Computed values

According to optB88-vdW, tin monoxide (space group Fm-3m) has a K_0 of 89 GPa. In experiments on SnO (P4/nmm), the bulk modulus is 35 GPa (powder, energy-dispersive X-ray diffraction under pressure).
According to PBEsol, zinc metastannate (space group R-3) (at the lattice parameters of ZnGeO3) has an average nearest-neighbour interatomic distance of 1.931 Å and a ⟨d_NN⟩ (Sn site, 6-fold coordination) of 2.015 Å.
According to optB88-vdW, tetragonal barium titanate (P = 8 GPa) has a lowest zone-center optical phonon frequency (negative if imaginary) of -116.2 cm⁻¹.
According to BLYP, ordered NiGe0.125Si0.875 (space group Cm) ((001) biaxial strain, ε = +0.8%) has a DOS near E_F (about ±0.4 eV) of 0.299 states/eV per atom.
According to PBE, ilmenite CdTiO3 (space group R-3) has a unit-cell edge length a of 5.303 Å, a lattice constant c of 15.10 Å, a ρ of 5.643 g cm⁻³ and an average nearest-neighbour interatomic distance of 1.966 Å. In the lab, it shows a = 5.248, c = 14.906 Å (ilmenite, low-temperature form) and a density of 5.8 g/cm³ (ilmenite).
At the PET-OMAD-S (machine-learned potential) level, SbNb2BiO10 (space group Pm) shows an average volume per atom of 14.1 Å3/atom.
According to r2SCAN, rock-salt zirconium monophosphide (P = 5 GPa) has a unit-cell edge length a of 5.232 Å, a ρ of 5.666 g cm⁻³, an average nearest-neighbour interatomic distance of 2.616 Å, a smallest first-neighbour distance of phosphorus of 2.616 Å, a d_max from P to its first coordination shell of 2.616 Å and a volumetric strain of -3.242 %. When ZrP (NaCl type, Fm-3m) at ambient pressure is measured, a = 5.27 Å. When ZrP (α, Fm-3m) at ambient pressure is measured, the density is 5.43 g/cm³ (X-ray).
At the PBE level, Fe6NiPt (space group P4/mmm) (uniaxial [100] strain of -1.5%, laterally clamped) shows a DOS near E_F (about ±0.2 eV) of 0.859 states/eV per atom, a degree of spin polarisation around E_F of -57.69 % and a maximum atom-resolved spin moment of 2.817 μB.
At the PBE level, BiCl4La3O4 (space group I4mm) shows a hole effective mass (harmonic mean over directions) of 2.204 m_e.
At the PBEsol level, Ag4GdLaSn4 (space group P4mm) ((110) biaxial strain, ε = +1%) shows a (110) out-of-plane strain of -0.915 %.
According to PBE, Ba2OTe (space group R-3m) ((11-20) biaxial strain, ε_∥ = +1.5%, ε_⊥ = 0) has a lowest zone-center optical phonon frequency (negative if imaginary) of -72.24 cm⁻¹.
At the MS2 level, O5PW (space group Pnma) ((001) biaxial strain, ε = +1%) shows a calculated band gap E_g of 0.00 eV.
According to revTPSS, Ir2O8TiW (space group Pm) has an average volume per atom of 11.0 Å3/atom.
At the HSE06@PBE level, CaF4Mg (space group Cmc2_1) (P = 16 GPa) shows a calculated band gap E_g of 9.65 eV.
According to PBE, a freestanding sheet of SSeV has an electron affinity (EA) of 5.57 eV.
According to GLLB-SC, S5SeSn3 (space group P3m1) ((0001) biaxial strain, ε = -0.75%) has a calculated direct gap E_g,dir of 1.978 eV.
According to optB88-vdW, α-alumina ((0001) biaxial strain, ε = -2.4%) has an average volume per atom of 8.5 Å3/atom. In experiments on unstrained Al2O3 (R-3c), the volume is 8.50 Å³/atom (diffraction).
According to RPBE, Mg3Y2As4 (space group P-43m) (+1.5% biaxial strain in the (001) plane) has a CBM effective mass of 0.46 m_e.
At the PBE level, silica (space group R32) shows a total (electronic + ionic) dielectric constant of 3.6. Measurements on SiO2 (phase not stated) find a static permittivity of 4 (298 K).
According to r²SCAN+D4, Ga3InS2Se2 (space group P3m1) has a calculated direct gap E_g,dir of 1.378 eV.
At the PBEsol level, Ni2Ge (space group P63/mmc) (at 9 GPa) shows an average volume per atom of 11.0 Å3/atom.
According to vdW-DF, iron monosilicide (space group P6_3/mmc) (starting from the wurtzite structure) has a DOS near E_F (about ±0.2 eV) of 0.982 states/eV per atom, an average v_F of 2.880 10⁵ m/s, a degree of spin polarisation around E_F of -53.73 % and a maximum atom-resolved spin moment of 1.786 μB.
According to PBEsol, Al3As3GaSb (space group Pmm2) (remark: doubtful) has a total (electronic + ionic) dielectric constant of 13.6.
According to PBE, ordered AlP0.5As0.5 (space group P-4m2) (applied [100]–[001] shear of +4.5%) has a calculated direct gap E_g,dir of 1.330 eV.